Simulation summary

We ran PBEsol on a neutral In-on-P antisite (next to 1 Al, 2 Ga and 1 In) in ordered In₀.₅Ga₀.₂₅Al₀.₂₅P (Pc) (32-atom simulation cell) (remark: doubtful: the moment doesn't fit the electron count, so bands are partly filled on this k-mesh) and found that its total magnetic moment per cell is 0.638 Bohr magnetons and its maximum site-projected spin moment is 0.071 Bohr magnetons. When CoCuSn₃ (P6₃mc) is calculated with MACE-MPA-0 (machine-learned potential), the V/N is 19.9 Å³/atom. When Ca₂Ag₃AuGe₂S₈ (P2) is calculated with r²SCAN, the mass per unit volume is 4.688 g/cc, the average nearest-neighbour interatomic distance is 2.367 Å, the cell parameter a is 6.825 Å, the cell length b is 7.163 Å, the lattice constant c is 7.286 Å and the ∠(a, c) of the conventional cell is 94.54 °. When a neutral Ba vacancy (site 1 of 2) in BaO2 (Cmce) (24-atom cell, O-rich) is calculated with r²SCAN, the formation energy E_f is 1.22 eV. We ran r²SCAN on CoPt (I4₁/amd) and found that its magnetic moment is 1.19 μB per atom. In experiments on CoPt (P4/mmm), the saturation moment per atom is 1.2 μB (magnetization). We ran PBEsol on Ba-site Cs in cubic BaSi₂ (1 out of 16) (remark: doubtful) and found that its energy of substitution is 2.02 eV. We ran HSE06 on the (001) surface of Co4Ni5 (I4/mmm) (3.5 Å film) (remark: doubtful: it includes the strain energy of another functional's geometry) and found that its surface formation energy is 1.58 J/m2. We ran r²SCAN on a (112̄0) slab of Li₃CuCl₄ (R3m) (3.8 Å slab) and found that its surface formation energy is 0.22 J/m2. When a neutral S-on-Se antisite (site 3 of 3) in Cd5ZnS3Se3 (P3m1) (36-atom cell, from the pure elements) is calculated with r²SCAN, the formation energy E_f is -0.16 eV. We ran PET-OMat-S (machine-learned potential) on a (112̄0) slab of RuIr₃ (R3̄m) (6.7 Å slab) and found that its surface formation energy is 2.80 J/m2. When Sn-site Pb in Ba₅Ga₅Sn (P6̄m2) (1 out of 4) is calculated with optPBE-vdW (remark: doubtful), the DOS near EF (about ±0.4 eV) is 0.425 states/eV per atom. We ran HSE06 on Cd-site Si in chalcopyrite CdGeAs₂ (1 out of 8) and found that its calculated energy gap between occupied and unoccupied states is 0.000 eV. When a neutral Sb vacancy in Au2GeSb (R-3m) (28-atom cell, from the pure elements) is calculated with PBEsol (remark: doubtful: the cell's symmetry or starting geometry may have kept it from a lower structure), the formation energy E_f is 0.97 eV. When SeO2 (Pmc21) is calculated with GW (G₀W₀@r2SCAN), the optical absorption threshold at 10 per micron is 6.320 eV, the reflectivity R(λ = 589 nm) is 10.56 %, the index of refraction at 589 nm is 1.963, the extinction coefficient at 589 nm is 0.000, the index of refraction at 193 nm is 3.149 and the extinction coefficient at 193 nm is 0.322. Measurements on SeO2 (P42/mbc) find a refractive index of 1.76 (at 589 nm). When Ru substituting for Mn in a sheet of Mn2NiO8 (1 in 6) is calculated with r²SCAN, the total magnetic moment per cell is 7 Bohr magnetons and the maximum site-projected spin moment is 1.502 Bohr magnetons. When Cd-site Ga (site 5 of 7) in Cd₇STe₆ (R3m) (1 out of 21) is calculated with PBEsol (remark: doubtful), the energy of substitution is 0.67 eV. We ran PBEsol on Ni2ZrGe2 (I4/mmm) and found that its C33 is 252.5 GPa, its C44 is 71.26 GPa, its Poisson's ratio (Voigt–Reuss–Hill average) is 0.332, its speed of sound (longitudinal, polycrystalline) is 5.527 km s⁻¹, its S-wave velocity of the polycrystalline material is 2.772 km s⁻¹ and its ΘD (elastic) is 380.1 K. We ran r²SCAN on ordered Ba₀.₅Sr₀.₅ (Fd3̄m) and found that its DOS near EF (about ±0.2 eV) is 1.519 states/eV per atom and its mean carrier speed at the Fermi energy is 2.388 10⁵ m/s. We ran LDA on a slab cut parallel to the (001) plane of ordered Mg₀.₂Cd₀.₈O (approx. thickness 9 Å, Hg instead of the outermost Cd) (remark: doubtful) and found that its work function φ is 5.44 eV. When a neutral Ga-on-La antisite in MgLaPd₂Ga (I4̄m2) (pure-element reservoirs, 25-atom supercell) is calculated with r²SCAN, the formation energy E_f is 2.12 eV. When the (001) surface of α-AgVO3 (C2/c) (5.3 Å film) is calculated with HSE06, the calculated smallest direct gap is 3.414 eV. When a (112̄0) slab of ordered Ba₀.₅Ca₀.₅AgZn (P3̄m1) (7.0 Å slab) is calculated with PBEsol, the work function φ is 3.18 eV. We ran LDA on a neutral Ta monovacancy in Ta₂WVS₈ (Imm2) (pure-element reservoirs, 24-atom supercell) (remark: doubtful: it includes the strain energy of another functional's geometry) and found that its formation energy E_f is 5.80 eV. We ran PET-MAD-S 1.6 (machine-learned potential) on a neutral Te-on-Se antisite (site 2 of 4) in a sheet of Hf₂PtSe₄Te₂ (pure-element reservoirs, 27-atom supercell) and found that its formation energy E_f is 0.62 eV. When Au-site Cu in Fr₄AuBr₃ (Cmmm) (1 out of 4) is calculated with PBEsol, the energy of substitution is 1.57 eV. When Na2MgSnSe4 (I-4) is calculated with r²SCAN, the C13 is 24.03 GPa, the C33 is 20.03 GPa, the C44 is 14.15 GPa, the Poisson's ratio (Voigt–Reuss–Hill average) is 0.360, the speed of sound (longitudinal, polycrystalline) is 3.061 km s⁻¹ and the S-wave velocity of the polycrystalline material is 1.431 km s⁻¹. We ran r²SCAN on Si-site Ge (site 7 of 8) in RuCoNi₆Si₈ (Pm) (1 out of 16) and found that its DOS near EF (about ±0.4 eV) is 0.277 states/eV per atom. We ran HSE03 on an isolated sheet of SbAt₃ (R3̄) (3 monolayers) and found that its calculated smallest direct gap is 1.849 eV. When a (001) slab of Mg₄VO₅ (I4/m) (4.2 Å slab) is calculated with r²SCAN (remark: not the ground state), the surface formation energy is 1.13 J/m2. We ran LDA on the (100) surface of BeHg2Te3 (Cmc21) (6.5 Å film) (remark: doubtful: it includes the strain energy of another functional's geometry) and found that its surface formation energy is 0.34 J/m2. We ran PBEsol on In-site Pb in Mg₂AgInTe₄ (I4̄2m) (1 out of 5) and found that its energy of substitution is 1.00 eV. When N-site Zn in CuBC₄N₄ (P4̄3m) (1 out of 16) is calculated with PBEsol, the total magnetic moment per cell is 1 Bohr magnetons and the maximum site-projected spin moment is 0.667 Bohr magnetons.